First-principles data

compound, space group, case, method, average volume per atom [A^3/atom], lab value
NbRu3, No. 25, -, r²SCAN+SOC, 15, -
RbVOBr4, No. 5, -, PBEsol, 28, -
Cd2SSe, No. 26, -, PET-OMat-S+D3(BJ) (machine-learned potential), 27, -
In2SnPb, No. 22, -, AM05, 28, -
Be4IrTl, No. 216, -, PBEsol, 11, -
KMgPCl6, No. 149, -, SevenNet-0+D3(BJ) (machine-learned potential), 26, -
HfZrTa2N4, No. 25, -, AM05, 11, -
fcc Au, -, under uniaxial strain of +3% in the [110] direction, WC, 17, "unstrained Au (Fm-3m): volume = 16.88 Å³/atom (293 K, diffraction)"
tetragonal YNbO4, -, -, SevenNet-0 (machine-learned potential), 13, YNbO4 (C2/c): volume = 12.36 Å³/atom (diffraction)
P-Ti3AlC, -, under uniaxial strain of +2.25% in the [110] direction, r²SCAN, 15, -
Pb4S6SeTe, R3m, -, PET-OMat-S (machine-learned potential), 32, -
InAl3As4, P3m1, -, r²SCAN, 24, -
Ga2AlP3, No. 119, pressurized to 1.5 GPa, GFN1-xTB (tight binding), 22, -
KSr2O6I, No. 148, -, r²SCAN, 15, -
CoRuAu2, No. 119, -, r²SCAN, 15, -
Mg2Cd3Te5, No. 166, -, r²SCAN, 27, -
B3N2As, No. 156, pressurized to 4 GPa, LAK, 8, -
BaCd2, P6/mmm, -, PBEsol, 31, -
Mo2SnS2Se4, No. 156, -, rVV10, 23, -
Cd4SSeTe2, R3m, +0.5% biaxial strain in the (0001) plane, Stillinger-Weber (force field), 30, -
In3GaSbAs3, No. 160, -, MACE-MPA-0 (machine-learned potential), 30, -
FeIr3, No. 123, (001)-plane biaxial strain: +2.25%, r²SCAN, 14, -
Ba2Sr2ZnAu, No. 115, -, HSE06, 43, -
Ba2SrIn2As3P, No. 8, -, HSE06, 30, -